According to PBE+D3(BJ), V₂Hf₃S₁₀ [P3̄m1] has a spin polarisation near the Fermi level of 75.70 %.
According to DFT (PBEsol), InScTe₂Se [P2/m] has a calculated band gap of 0.00 eV.
At the rev-vdW-DF2 level, Al2PAs [Cm] (+1% uniaxial strain along [100], other dimensions held) shows a calculated band gap of 1.41 eV.
At the GFN1-xTB (tight binding) level, ordered Sn₀.₂₅Si₀.₂₅Ge₀.₅ [P4̄m2] (+1% equibiaxial strain in (001)) shows a volume of 25.4 Å³/atom.
According to DFT (PBEsol), AlGa₄InP₆ [P3m1] has a volume of 21.0 Å³/atom.
According to AM05, tantalum(III) nitride [P6₃/mmc] has a volume of 10.6 Å³/atom. When it is measured, the volume is 9.89 Å³/atom (diffraction).
At the PET-OMAD-S (machine-learned potential) level, spinel Co₂ZnS₄ (+2.4% equibiaxial strain in (110)) shows an energy relative to the unstrained cell of 10.52 meV/atom and a mean in-plane stress, positive in tension of 4.530 GPa.
At the DFT (r2SCAN) level, PtIrRuW [Pmm2] shows a volume of 14.6 Å³/atom.